* Nb$_{3}$WO$_{8}$ (No. 10): PET-MAD-S 1.6 (machine-learned potential) G$_{H}$ 79.12 GPa, Hill-averaged Young's modulus 212.2 GPa, isotropic Poisson ratio (VRH) 0.341, longitudinal sound speed in the polycrystalline material 6.814 km s⁻¹, polycrystalline transverse sound velocity 3.348 km s⁻¹, Debye temperature derived from elastic moduli 494.8 K
* ordered MoTe$_{0.5}$S$_{1.5}$ (No. 8), uniaxial strain ∥ [001]: +3%: PBE+D3(BJ) average volume per atom 19.3 A^3/atom
* Pd$_{3}$Ni$_{3}$GeSi$_{2}$ (No. 174), +1.5% (0001) biaxial strain: PBE average volume per atom 13.2 A^3/atom
* SnS, nanosheet, biaxial in-plane strain ε = -0.75%: r2SCAN (remark: doubtful: it relaxed to a cell whose proportions differ from the given one's by over 8%) ionization potential (IP) 4.99 eV
* TaNb$_{2}$N$_{3}$ (No. 71): MACE-MPA-0 (machine-learned potential) average volume per atom 11.2 A^3/atom
* tetragonal SiS$_{2}$, -1.5% (001) biaxial strain: PET-OMat-S (machine-learned potential) average volume per atom 22.9 A^3/atom; vs expt.: unstrained SiS2 (I-42d): volume 21.34 Å³/atom (diffraction)
* TaSe$_{2}$, nanosheet, in-plane uniaxial ε = +2%, ⊥ shortest lattice translation: PBEsol density of states N(E) averaged over approximately E$_{F}$ ± 0.2 eV 0.790 states/eV per atom, E(ε) − E(0) 3.502 meV atom⁻¹, σ$_{2D}$ (uniaxial, tensile positive) 1.767 N/m
* WVO$_{4}$ (No. 10): PBEsol+U density of states N(E) averaged over approximately E$_{F}$ ± 0.4 eV 0.285 states/eV per atom, highest spin magnetic moment among all atomic sites 1.919 Bohr magnetons
* FeNiB$_{2}$ (No. 119), -1.2% (001) biaxial strain: PBE strain component in the direction normal to (001) 1.056 %
* CrIr3B4 (P63/m): PBE magnetic moment 0.39 Bohr magnetons per atom
* smithsonite (ZnCO$_{3}$) (No. 167): PBE electron effective mass m* 0.69 m₀
* TaSnSi (P3212), on the lattice of TaGeSi: PBEsol average nearest-neighbor distance ⟨d$_{NN}$⟩ 2.611 angstrom, average Sn-site bond length (10 nearest neighbors) 2.732 angstrom